| Formula | Symmetry | Case | Method | Remark | Enthalpy of formation [eV atom⁻¹] | experimental value |
|---|---|---|---|---|---|---|
| ZrNi$_8$ | I4/mmm | - | r²SCAN | - | -0.1 | - |
| NiNb2S4Se2 | C2/m | sheet, 1 layer | PET-OMat-S (machine-learned potential) | doubtful: it includes the strain energy of another functional's geometry | -0.8 | - |
| SiS2 | Pna21 | - | PET-OMAD-S (machine-learned potential) | - | -0.6 | SiS2 (Ibam): formation enthalpy -250 kJ/mol (298 K, thermochemical tables) |
| Sc$_3$RuRh$_2$Ga$_3$ | P$\bar{6}$2m | - | r²SCAN | - | -0.8 | - |